Simulation summary

| compound | space group | case | theory | energy of formation [eV/atom] | experiment |
|---|---|---|---|---|---|
| CdS | Pm-3m | - | PBE | 0.0 | CdS (hexagonal, P63mc): formation enthalpy = -161.9 kJ/mol |
| TiFe₄As₂ (titanium iron arsenide) | P4₂/mnm | - | r²SCAN | -0.2 | - |
| MgAl₂H₈ (magnesium aluminum hydride) | P3̄m1 | - | vdW-DF-cx | 0.0 | formation enthalpy = -70.6 kJ/mol, or -0.0665 eV per atom (at 298.15 K) |
| CuVF₇ (copper vanadium fluoride) | P1̄ | - | r2SCAN+U | -2.4 | - |
| TlAlS2 | C2/c | - | r²SCAN | -1.0 | - |
| CClF₃ | Cmc2₁ | - | HSE06 | -1.5 | - |
| EuHI | P4/nmm | - | r2SCAN+rVV10 | -1.3 | - |
| MnAu₂Zn intermetallic | Fm3̄m | - | r²SCAN | -0.3 | - |
| double perovskite Sr₂YReO₆ | - | - | r²SCAN | -2.9 | - |
| Y₂Co₂Zn intermetallic | Immm | - | r²SCAN | -0.2 | - |
| Ca2MgP2 | Ibam | - | r²SCAN | -1.2 | - |
| NaLi₂VO₄ (sodium lithium vanadium oxide) | I4̄2m | - | r2SCAN+D3 | -2.5 | - |
| Nb5Sb4 | I4/m | - | r²SCAN | -0.4 | - |
| SiO₂ | Fdd2 | - | r2SCAN0 | -3.1 | SiO2 (phase not stated): formation enthalpy = -908.3 kJ/mol (298 K) |
| K₂OsO₄ (potassium osmium oxide) | P6̄2m | - | r²SCAN | -1.5 | - |
| NbOCl₃ | P4̄2₁m | ISPIN = 1 | r2SCAN+rVV10 | -2.0 | NbOCl3 (P42/mnm): formation enthalpy = -879.5 kJ/mol (298 K) |
| MnNi₃C (manganese nickel carbide) | Pm3̄m | - | PBE | 0.1 | - |
| alpha-Zn₃(PO₄)₂ | - | - | r²SCAN | -2.1 | Zn3(PO4)2 (phase not stated): formation enthalpy = -2892 kJ/mol (298 K) |
| SrRu₃Ga₂ intermetallic | P6/mmm | - | r²SCAN | -0.2 | - |
| Fe2Si2O5(OH)4 | P1 | - | r2SCAN+U+rVV10 | -1.9 | - |
| Pb₂YF₇ (lead yttrium fluoride) | C2/c | - | r2SCANh | -3.3 | - |
| Hg2TiI6 | P-1 | - | vdW-DF3-opt2 | -0.5 | - |
| Rb₃CrO(CO₃)₂ | Cmmm | - | PBE+U | -2.0 | - |
| Li₃Fe₂PdF₁₂ (lithium iron palladium fluoride) | I4₁md | - | r2SCAN+U | -2.6 | - |
| SrTa2O6 | Aea2 | - | PBE | -3.0 | - |
| PdHg₄ intermetallic | Im3̄m | ISPIN = 1 | r2SCAN+rVV10 | -0.1 | - |
| wurtzite AlAs | P63mc | - | r²SCAN | -0.6 | AlAs (F-43m): formation enthalpy = -0.6 eV/atom |
| Hf₂AlGe₂ (hafnium aluminum germanide) | P4/mbm | - | PBE | -0.4 | - |
| MgMnNi4 | F-43m | - | r²SCAN | -0.2 | - |
| GdY2H5 | I-4m2 | - | r²SCAN | -0.7 | - |
| TlIn3Cl4 | Pm-3m | - | PBE | -0.9 | - |
| NaMoSe2 | P-1 | no spin | r²SCAN | -0.9 | - |